{"formula": "Ba3SrNb2O9", "sg": "P-3m1", "case": "+6.75% shear strain between [0001] and [11-20]", "xc": "HSE06", "theoretical E_g [eV]": 4.35}
{"formula": "Sn2Pb2SSe3", "sg": "P3m1, No. 156", "xc": "r²SCAN", "theoretical E_g [eV]": 1.11}
{"formula": "WNb5Al2", "sg": "P-4m2", "case": "on the lattice of WMo5Al2", "xc": "r2SCAN+D3(BJ)", "theoretical E_g [eV]": 0.00}
{"formula": "W3MoGe2Si6", "sg": "Pm", "case": "+3% uniaxial strain along [010], other dimensions held", "xc": "r²SCAN", "theoretical E_g [eV]": 0.00}
{"formula": "half-Heusler HfPtPb", "sg": "F-43m, No. 216", "xc": "HSE06", "theoretical E_g [eV]": 1.05}
{"formula": "Mo2CuAl2Ga", "sg": "I4/mmm, No. 139", "xc": "PBEsol", "theoretical E_g [eV]": 0.00}
{"formula": "tetradymite-type Sb2SeTe2", "sg": "R-3m, No. 166", "case": "(11-20) plane strained biaxially by -1%", "experimental value": "unstrained Sb2SeTe2 (R-3m): band gap 0.34 eV (296 K, optical transmission)", "xc": "r2SCAN+D4", "remark": "doubtful: the gap is so narrow that the bands may be crossed or inverted", "theoretical E_g [eV]": 0.07}
{"formula": "InGa7Se7S", "sg": "P3m1, No. 156", "case": "at 3 GPa", "xc": "HSE06@PBE", "theoretical E_g [eV]": 1.52}
{"formula": "Al8P3Sb5", "sg": "P3m1, No. 156", "xc": "BEEF-vdW", "theoretical E_g [eV]": 0.15}
{"formula": "ScGaGe", "sg": "Cmcm", "case": "on the lattice of ScSiGe", "xc": "WC", "theoretical E_g [eV]": 0.00}
{"formula": "Ruddlesden-Popper distrontium stannate", "sg": "I4/mmm, No. 139", "case": "at 6 GPa", "experimental value": "Sr2SnO4 (Cmce) at ambient pressure: optical gap 4.6 eV (roughly, at an unstated temperature, by optical absorption)", "xc": "PBEsol+D3(BJ)", "theoretical E_g [eV]": 3.24}
{"formula": "Hf2ZrSiC4", "sg": "P3m1, No. 156", "case": "P3m1 ordering, 20% unlike pairs", "xc": "RS-DDH+SOC", "theoretical E_g [eV]": 1.55}
{"formula": "TiHf2VO8", "sg": "C222, No. 21", "xc": "HSE06", "remark": "doubtful", "theoretical E_g [eV]": 1.79}
{"formula": "Zr6SiP2", "sg": "P-62m, No. 189", "xc": "r2SCAN+SOC", "theoretical E_g [eV]": 0.00}
{"formula": "Mo3Co4Sn2", "sg": "P-3m1", "case": "+1.12% shear strain between [1-100] and [0001]", "xc": "HSE06", "theoretical E_g [eV]": 0.00}
{"formula": "Si3GeSn2", "sg": "P3m1, No. 156", "case": "-3% biaxial (0001) strain at constant perpendicular cell length", "xc": "HSE06", "theoretical E_g [eV]": 0.00}
{"formula": "InGa3N2As2", "sg": "Cmm2", "xc": "HSE06", "theoretical E_g [eV]": 0.00}
{"formula": "Ru6Co6CuNi3", "sg": "Fmm2, No. 42", "xc": "r2SCAN+rVV10", "theoretical E_g [eV]": 0.00}
{"formula": "GeH4", "sg": "C2/c", "case": "at 2 GPa", "xc": "evGW@r2SCAN", "theoretical E_g [eV]": 8.47}
{"formula": "Ta3Nb2Fe", "sg": "Cmmm", "case": "no spin", "xc": "HISS", "theoretical E_g [eV]": 0.00}
{"formula": "Al2PoTe2", "sg": "Imm2, No. 44", "xc": "HSE06", "theoretical E_g [eV]": 1.23}
{"formula": "Cd4HgZnTe6", "sg": "P3m1, No. 156", "case": "uniaxially strained by +3% along [0001]", "xc": "B3LYP", "theoretical E_g [eV]": 1.25}
{"formula": "InAlO3", "sg": "R3c, No. 161", "case": "-3% biaxial (10-10) strain at constant perpendicular cell length", "xc": "GW (G₀W₀@HSE06)", "theoretical E_g [eV]": 5.07}
{"formula": "La2IrO5", "sg": "I4/m, No. 87", "case": "at 10 GPa", "xc": "vdW-DF2", "theoretical E_g [eV]": 0.00}
{"formula": "HfZrMoTiO8", "sg": "P222", "case": "+0.8% uniaxial strain along [010]", "xc": "r2SCAN+D3(BJ)", "theoretical E_g [eV]": 0.65}
{"formula": "chromium selenide bromide", "sg": "C2/m, No. 12", "case": "lattice parameters set to CrTeBr values", "xc": "r²SCAN", "theoretical E_g [eV]": 1.12}
{"formula": "LuRu2BP", "sg": "Cmcm", "xc": "HSE06", "theoretical E_g [eV]": 0.00}
{"formula": "Sc3Pd2GaSn3", "sg": "P-6, No. 174", "xc": "HSE06", "theoretical E_g [eV]": 0.00}
{"formula": "C6H4INO2", "sg": "P-1, No. 2", "case": "at 1.5 GPa", "xc": "HSE06+D3", "theoretical E_g [eV]": 3.37}
{"formula": "TiCrP", "sg": "P-62m, No. 189", "case": "(0001) plane strained biaxially by +0.8%", "xc": "HSE06", "theoretical E_g [eV]": 0.00}
{"formula": "Ta4Ir5As5", "sg": "I-4, No. 82", "xc": "HSE06", "theoretical E_g [eV]": 1.35}
{"formula": "Mg2Pb3S3Se2", "sg": "Imm2, No. 44", "case": "at 8 GPa", "xc": "PBEsol", "theoretical E_g [eV]": 0.26}